DFT results

[PET-OMat-S (machine-learned potential)] Sn2CoMn (Fm-3m), -0.8% biaxial strain in the (111) plane (remark: not the ground state): volume per atom = 16 A^3/atom
[PBE] sinoite (Si2N2O) (remark: doubtful: it includes the strain energy of another functional's geometry): E_f = -1.6 eV/atom [lab value: formation enthalpy -888 kJ/mol (powder, 298.15 K, Knudsen-cell mass spectrometry)]
[PBEsol] Hf3Sn3N8 (R-3m), +2% biaxial strain in the (11-20) plane, other dimensions held (remark: doubtful): energy relative to the unstrained structure = 14.32 meV per atom
[PET-OMat-S (machine-learned potential)] CuAu2Pd2Co (Pm): volume per atom = 15 A^3/atom